GdScAu2 (Fm-3m) by r2SCAN -> V/N 21.6 Å3/atom
cubic K₃SbS₄ (I4̄3m) by r2SCAN -> V/N 29.2 Å3/atom; vs measured: K3SbS4 (Cmc21): volume = 29.12 Å³/atom (diffraction)